How well do first-principles methods describe C30H12F6N2O2S4 (P-1)?

Volume
- expt.: 11.50 Å³/atom (93 K, diffraction)
- calculated, r²SCAN+rVV10: 11.06 Å³/atom